{"compound": "ordered Cd0.2Zn0.8S (100) surface", "space_group": "Imm2", "system": "7.7-Å-thick slab", "method": "DFT-HSE06", "calculated lowest direct bandgap [eV]": 3.336, "experiment": "Cd0.2Zn0.8S (alloy, F-43m): band gap = 3.25 eV (film, 190 nm, optical absorption)"}
{"compound": "Ti4Ta3VN4", "space_group": "I4mm", "method": "DFT-r2SCAN", "enthalpy of formation [eV per atom]": -1.24}
{"compound": "Au2InSn", "space_group": "R3m", "method": "DFT (LDA)", "remark": "doubtful: it includes the strain energy of another functional's geometry", "enthalpy of formation [eV per atom]": -0.04}
{"compound": "K2CuO2", "space_group": "I4/mmm", "method": "DFT-PBEsol", "enthalpy of formation [eV per atom]": -1.04}
{"compound": "Ti5O2 (001) surface", "space_group": "C2/c", "system": "5.4-Å-thick slab", "method": "r2SCAN+rVV10", "remark": "doubtful: it includes the strain energy of another functional's geometry", "surface formation energy [J m-2]": 2.36}
{"compound": "Mo2S2SeTe", "system": "I-on-S substitution (site 1 of 2) in a sheet, 1 of 12 replaced", "method": "DFT-r2SCAN", "lattice parameter a [Å]": 3.334, "lattice constant b [Å]": 5.772, "geometric thickness (center to center of the outermost atoms) [Å]": 3.630, "⟨dNN⟩ (dopant site, 3-fold coordination) [Å]": 2.776, "change in the in-plane area per atom [%]": 1.925}
{"compound": "In6PAs3Sb2", "space_group": "P-4m2", "system": "Zn substituting for In (next to 4 As), 1 in 12", "method": "DFT-r2SCAN", "lattice parameter a [Å]": 4.354, "c-axis length [Å]": 18.68, "⟨dNN⟩ (dopant site, 4-fold coordination) [Å]": 2.494, "relative change in volume per atom [%]": -2.147}
{"compound": "Y4CuSeS2", "space_group": "P2/m", "system": "Ta-on-Y substitution (next to 2 Cu, 3 S and 1 Se), 1 of 16 replaced", "method": "DFT-HSE06", "N(E) within ~0.4 eV of EF [states/eV per atom]": 0.412}